Computed values

formula & symmetry & measured & theory & volume per atom [Å3/atom] \\
\hline
dimanganese phosphide (Mn$_{2}$P) & P4/nmm & Mn2P (P-62m): volume 12.26 Å³/atom (diffraction) & DFT (r2SCAN) & 12.7 \\